{"compound": "anti-Th3P4-type Nd4Bi3", "method": "r2SCAN+rVV10", "ωp [eV]": 1.49, "vF,rms [×10⁵ m/s]": 1.81, "resistivity–mean free path product (ρλ) [×10⁻¹⁶ Ω m²]": 46.6, "transport spin polarization [%]": 28}
{"compound": "SrY3Rh8", "space_group": "R3m", "method": "DFT (r2SCAN)", "hyperbolic bandwidth [eV]": 0.00, "mean ε2 over 800–2500 nm (interband only, no Drude term)": 56}
{"compound": "KMnVBr6", "space_group": "C2/c", "method": "r2SCAN+U+rVV10", "volume magnetization μ0M [T]": 0.29}
{"compound": "FeSi2", "space_group": "P4/mmm", "method": "DFT (r2SCAN)", "bulk modulus B0 [GPa]": 197, "experimental value": "bulk modulus 182 GPa (α)"}
{"compound": "Li4CoF7", "space_group": "Imm2, no. 44", "method": "r2SCAN+U", "mean atomic spin moment of cobalt including its induced spin density [μ_B]": 4}
{"compound": "V4Ge2CN", "space_group": "P-3m1, no. 164", "method": "DFT (r2SCAN)", "Bader volume averaged over V sites [Å³]": 9.1, "Bader volume averaged over Ge sites [Å³]": 18.7, "Bader volume averaged over C sites [Å³]": 10.8, "Bader volume averaged over N sites [Å³]": 10.0}
{"compound": "MnPt4CuGa2", "space_group": "P4/mmm", "method": "DFT (r2SCAN)", "n(Ga 4s) per atom summed over filled states": 1.2, "centre of gravity of the occupied Ga 4s states with respect to the Fermi energy [eV]": -7.79, "n(Ga 4p) per atom summed over filled states": 2.4, "centre of gravity of the occupied Ga 4p states with respect to the Fermi energy [eV]": -4.67}
{"compound": "SrNi4GeP2", "space_group": "P4/mmm, no. 123", "method": "DFT (r2SCAN)", "ωp [eV]": 4.29, "vF,rms [×10⁵ m/s]": 4.10, "resistivity–mean free path product (ρλ) [×10⁻¹⁶ Ω m²]": 11.3, "minimum unscreened plasma frequency [eV]": 2.44, "largest intraband plasma frequency [eV]": 4.96, "best-axis ρλ [×10⁻¹⁶ Ω m²]": 8.49}
{"compound": "Ba2SrAs4", "space_group": "Fdd2, no. 43", "method": "r2SCAN+rVV10", "stiffness coefficient c11 [GPa]": 69.2, "stiffness coefficient c12 [GPa]": 25.9, "stiffness coefficient c13 [GPa]": 23.6, "stiffness coefficient c22 [GPa]": 53.5, "stiffness coefficient c23 [GPa]": 27.9, "stiffness coefficient c33 [GPa]": 70.9}
{"compound": "Rb2LiPS4", "space_group": "Fddd", "method": "r2SCAN+rVV10", "NN P–S separation [Å]": 2.05, "NN Li–S separation [Å]": 2.36, "NN Rb–S separation [Å]": 3.34}
{"compound": "ScPaV2O8", "space_group": "I-4, no. 82", "method": "DFT (r2SCAN)", "net magnetic moment μ [μB per atom]": 0.2}
{"compound": "La3Ni2", "space_group": "C2/m, no. 12", "method": "DFT (r2SCAN)", "density of states at the Fermi level [per eV per atom]": 0.79}
{"compound": "Cu5PSe4Cl2", "space_group": "Amm2, no. 38", "method": "DFT (r2SCAN)", "heat of formation [eV/atom]": -0.3}
{"compound": "MgRh2Zn8", "space_group": "C2/m, no. 12", "method": "DFT (r2SCAN)", "colour parameter L*": 80, "redness (a*)": 3, "CIELAB b*": 3, "CIE 1976 a,b chroma": 4}
{"compound": "Ra2Cu2PuSe5", "space_group": "C2/m", "method": "r2SCAN+rVV10", "energy offset ΔE to the next same-spin valence band [eV]": 0.01}
{"compound": "magnesium hydride", "space_group": "Pbca, no. 61", "method": "DFT (r2SCAN)", "volume per atom [Å3/atom]": 9, "experimental value": "MgH2 (P42/mnm): volume 10.27 Å³/atom (diffraction)"}